Calculated properties

formula & space group & case & theory & result & expt. \\
\hline
TbSeO3Cl & No. 62 & - & PBEsol & cell parameter a 7.189 Å; b-axis length 6.986 Å; unit-cell edge length c 8.806 Å; calculated density 4.826 g/cm3; average nearest-neighbor distance 1.961 Å; shortest interatomic contact 1.685 Å & - \\
CuBC4N4 & No. 215 & point defect Cl_N, 1/16 substitution & PBEsol & cell parameter a 5.406 Å; mean shortest interatomic distance from the doping site 1.651 Å; relative change in mean atomic volume 1.991 % & - \\
Nb2BaO6 & No. 55 & point defect Ir_Nb, 1/8 substitution & HSE06 & cell parameter a 6.082 Å; b-axis length 10.49 Å; unit-cell edge length c 3.877 Å; mean dopant–neighbour distance over the 6 closest atoms 1.956 Å; relative change in mean atomic volume -0.553 % & - \\
Rh3Mn2In & No. 123 & - & r2SCAN & cell parameter a 3.096 Å; unit-cell edge length c 9.295 Å; calculated density 9.939 g/cm3; average nearest-neighbor distance 2.664 Å; mean bond length at the In site for 14-fold coordination 2.912 Å & - \\
GaIn3Te3S & No. 1 & - & PBEsol & cell parameter a 4.229 Å; b-axis length 7.242 Å; unit-cell edge length c 7.251 Å; calculated density 6.584 g/cm3; average nearest-neighbor distance 2.849 Å; mean bond length at the S site for 6-fold coordination 2.809 Å & - \\
Al5Cu5Ag2 & No. 156 & - & r2SCAN & cell parameter a 2.780 Å; unit-cell edge length c 25.45 Å & - \\
ZnCd2SSe2 & No. 6 & - & r2SCAN & cell parameter a 7.219 Å; b-axis length 4.129 Å; unit-cell edge length c 10.22 Å & - \\
orthorhombic NbKO3 & - & point defect Cd_K, 1/6 substitution & r2SCAN & cell parameter a 3.980 Å; b-axis length 5.652 Å; unit-cell edge length c 5.681 Å; relative change in mean atomic volume -1.785 % & - \\
ordered HfS0.75Se1.25 & No. 156 & point defect Sb_Se (site 4 of 5), 1/20 substitution & r2SCAN+D3(BJ) & cell parameter a 3.703 Å; unit-cell edge length c 24.51 Å; mean dopant–neighbour distance over the 3 closest atoms 2.909 Å; relative change in mean atomic volume 0.459 % & - \\
Ni4Pd3 & No. 160 & point defect Mn_Ni (site 4 of 4), 25% Mn substitution & PBEsol & cell parameter a 2.660 Å; unit-cell edge length c 43.79 Å; mean dopant–neighbour distance over the 12 closest atoms 2.609 Å; relative change in mean atomic volume 2.918 % & - \\
TlFe2S2 & No. 139 & point defect Mn_Fe, 1/10 substitution & r2SCAN & cell parameter a 3.660 Å; unit-cell edge length c 13.05 Å; mean dopant–neighbour distance over the 4 closest atoms 2.157 Å; relative change in mean atomic volume 0.459 % & - \\
InCoRhSc & No. 216 & point defect Ag_In, 1/8 substitution & r2SCAN & cell parameter a 6.283 Å; mean dopant–neighbour distance over the 8 closest atoms 2.744 Å; relative change in mean atomic volume -0.271 % & - \\
RuCr3 & No. 123 & - & PBEsol & cell parameter a 2.841 Å; unit-cell edge length c 5.855 Å & - \\
CaLaCo4Ge4 & P4/mmm & Zr substituting for La, 1 in 4 & r2SCAN & cell parameter a 3.960 Å; unit-cell edge length c 10.26 Å; mean dopant–neighbour distance over the 16 closest atoms 3.150 Å; relative change in mean atomic volume -2.444 % & - \\
InLaSe2 & No. 26 & - & HSE06 & cell parameter a 4.390 Å; b-axis length 6.011 Å; unit-cell edge length c 8.043 Å; calculated density 6.443 g/cm3; average nearest-neighbor distance 2.816 Å; average In nearest-neighbor distance 2.658 Å & - \\
Ba2Ir3O9 & I23 & - & r2SCAN & cell parameter a 9.452 Å & - \\
NiPd3Si4 & No. 6 & point defect Zn_Si (site 2 of 4), 1/16 substitution & r2SCAN & cell parameter a 5.500 Å; b-axis length 3.385 Å; unit-cell edge length c 6.051 Å; mean dopant–neighbour distance over the 8 closest atoms 2.608 Å; relative change in mean atomic volume 0.066 % & - \\
Al2Co2Ti & No. 160 & - & PBEsol & cell parameter a 2.739 Å; unit-cell edge length c 30.03 Å; calculated density 5.608 g/cm3; average nearest-neighbor distance 2.468 Å; shortest interatomic contact 2.456 Å & - \\
VPO5 & - & sheet & HSE06 & cell parameter a 6.150 Å; separation of the outermost nuclei along the surface normal 2.114 Å & - \\
Ge2Bi2S2Te3 & No. 160 & - & r2SCAN+rVV10 & cell parameter a 4.128 Å; unit-cell edge length c 51.76 Å & - \\
Sc3YSb4 & No. 65 & point defect Ca_Sc (site 1 of 2), 1/12 substitution & r2SCAN & cell parameter a 8.482 Å; b-axis length 11.99 Å; unit-cell edge length c 4.243 Å; mean dopant–neighbour distance over the 6 closest atoms 3.040 Å; relative change in mean atomic volume 1.442 % & - \\
ordered Sn0.375Ge0.375Si0.25 & No. 6 & - & r2SCAN & cell parameter a 7.310 Å; b-axis length 4.206 Å; unit-cell edge length c 14.01 Å & - \\
RbPO2H2 & Pnma & - & r2SCAN & cell parameter a 7.895 Å; b-axis length 6.446 Å; unit-cell edge length c 7.534 Å & a = 7.984, b = 6.368, c = 7.575 Å (298 K, diffraction, on the paper's own axes) \\
ordered Sn0.125Ge0.75Si0.125 & No. 82 & point defect Pb_Ge (site 2 of 3), 1/24 substitution & r2SCAN & cell parameter a 5.801 Å; unit-cell edge length c 11.54 Å; mean dopant–neighbour distance over the 4 closest atoms 2.674 Å; relative change in mean atomic volume 2.044 % & - \\